crystal; functional; average volume per atom [Å3/atom]; lab value
CdI2-type PdTe2; r2SCAN+SOC; 25.3; volume = 23.90 Å³/atom (113 K, diffraction)